Simulation summary

Sn<sub>12</sub>IrCa<sub>4</sub> [No. 229] was studied in r²SCAN, where its heat of formation equals -0.33 eV/atom. Within r2SCAN+rVV10, CsScHf3N5 [R3m] (no spin) is found to have a theoretical E<sub>gap</sub> of 0.00 eV. Experimentally, Ag (Fm-3m) has a volume of 17.06 Å³/atom (diffraction). Ag [No. 10] (spin polarization neglected) was studied in r2SCAN+rVV10, where its V/N equals 18.3 A^3/atom. Within r²SCAN, Sc7Al [P-3m1] (species: O2) is found to have an energy released on O<sub>2</sub> uptake of 13.29 eV per molecule and a first-step O<sub>2</sub> uptake by mass of 4.7 %. NdTa3O9 [P21/m] was studied in r²SCAN, where its E<sub>ST</sub> (hole) equals 1.03 eV and its self-trapped hole (STH) level above E<sub>v</sub> equals 2.45 eV. Hg2OCl2 [P-1] was studied in r2SCAN+D4, where its mass density equals 6.95 g cm⁻³. Y<sub>3</sub>CsSb<sub>2</sub>Te<sub>2</sub> [No. 166] was studied in r2SCAN+rVV10, where its area-averaged γ of the equilibrium crystal shape (ECS) equals 0.51 J/m², its flatness of the equilibrium crystal shape equals 1.27, its elongation of the equilibrium crystal habit equals 1, its equilibrium morphology sphericity equals 0.84 and its formation energy of a 5 nm nanoparticle equals -1.375 eV/atom. The neutral point defect V<sub>Te</sub> in Tm<sub>11</sub>Sb<sub>2</sub>Te<sub>20</sub> [No. 10] was studied in r²SCAN (remark: 4f moments left out), where its vacancy-induced Δμ<sub>tot</sub> equals 0.00 μB.